Computed values

MEAM (force field) predicts that the (010) surface of PtCu$_2$ (P2$_1$/m) (film thickness 6.7 Å) has a surface energy of 1.8 J m⁻².
HSE06@PBE predicts that a nanosheet of tin(IV) oxide (SnO$_2$) (P6$_3$mc) (5 layers thick) (remark: doubtful) has an ionization potential of 9.6 eV. As measured, SnO2 (P42/mnm) has an ionisation energy of 8.6 eV.
rSCAN predicts that Ge2SiC (R3m) (remark: doubtful: it includes the strain energy of another functional's geometry) has a ΔH$_f$ of 0.5 eV atom⁻¹.
DFT (PBEsol) predicts that the (0001) surface of β-trigermanium tetranitride (film thickness 6.2 Å) has an ionization potential of 6.3 eV.
DFT (PBE) gives C14 Laves phase TiFe$_2$ (P6$_3$/mmc) (remark: doubtful) a spin polarization around the Fermi energy of -8.33 % and a largest local magnetic moment (spin contribution) of 1.664 μ_B. When it is measured, the ordered moment is 1.4 μB (for Fe, the largest, on the 6h site, at 4 K).
DFT (PBEsol) gives a neutral N-site vacancy (VN) (site 8 of 8) in ZrGe$_2$Si$_3$N$_8$ (Pm) (42-atom simulation cell) an avg. 1NN radial relaxation around the defect (+ outward, − inward) of -0.066 Å and a largest host-atom relaxation distance of 0.108 Å.
DFT (PBEsol) predicts that AgInBi (Imm2) has a softest optical mode frequency at q = 0 (negative if unstable) of 33.96 1/cm.
DFT (PBEsol) gives the (100) surface of In$_5$P$_4$As (Imm2) (film thickness 4.2 Å) a theoretical direct gap E$_g$,dir of 1.828 eV.
DFT (r2SCAN) predicts that the (0001) surface of hexagonal trisodium antimonide (film thickness 14.2 Å) has an electron affinity χ of 1.9 eV. Measurements on Na3Sb (hexagonal, P63/mmc) find an electron affinity of 2.5 eV (n-type photocathode).
DFT (r2SCAN) gives the (010) surface of TaWGe$_2$Si$_2$ (Amm2) (film thickness 4.6 Å) (remark: doubtful: it includes the strain energy of another functional's geometry) a surface energy of 1.9 J m⁻².
rev-vdW-DF2 predicts that Ge$_4$SSe$_2$Te (Pm) has a length of lattice vector a of 4.450 Å, a b-axis length of 3.919 Å, a cell parameter along the c axis of 11.07 Å and a β (conventional cell) of 90.64 degrees.
PBE+D3(BJ) predicts that Na$_2$Li$_4$CdCl$_8$ (I4/mmm) (remark: doubtful) has a hole effective mass (harmonic mean over directions) of 1.792 mₑ.
EAM (force field) gives the (100) surface of Fe$_2$Co (Fmmm) (film thickness 5.6 Å) a surface energy of 1.9 J m⁻².
PBE+D3(BJ) gives a sheet of HfZrTiSe6 (Cm) (1 layer) a ΔH$_f$ of -1.1 eV atom⁻¹.
DFT (PBEsol) predicts that ThCu$_2$Si$_2$ (I4/mmm) has a theoretical band-gap energy of 0.0 eV.
DFT (PBEsol) predicts that the neutral Li self-interstitial (Li$_\text{i}$) in LiPtF$_6$ (R-3) (32-atom supercell, elemental reference states) has a formation enthalpy of -5.2 eV.
PBE+D3(BJ) gives a nanosheet of 4H-cadmium diiodide (3 layers thick) an electron band mass of 0.44 mₑ.
DFT (PBE) predicts that the (100) surface of CaMnSi (P4/nmm) (film thickness 9.7 Å) (remark: doubtful: it includes the strain energy of another functional's geometry) has a surface energy of 1.3 J m⁻².
DFT (LDA) predicts that a nanosheet of argentic fluoride (AgF$_2$) (P2$_1$/c) (2 layers thick) has a workfunction of 7.5 eV.
PBE0@PBE gives Te substituting for Br in BiBr3 (P-31m) (16.7% Te) (remark: doubtful) a theoretical largest eigenvalue gap in the neighborhood of the Fermi level of 1.774 eV.
PET-OMat-S (machine-learned potential) gives InVC$_2$ (R3m) a softest optical mode frequency at q = 0 (negative if unstable) of 120.3 1/cm.
SevenNet-l3i5+D3(BJ) (machine-learned potential) gives Li4TaNb3O12 (R3) a mean atomic volume of 11 Å3/atom.
HSE03 gives a slab model of the (11-20) surface of HgCdSe$_2$ (slab thickness of about 9 Å) an electron affinity χ of 4.5 eV.
PET-OMat-S (machine-learned potential) gives the (010) surface of GeSi$_2$N$_4$ (P2$_1$/m) (film thickness 4.4 Å) a surface energy of 2.5 J m⁻².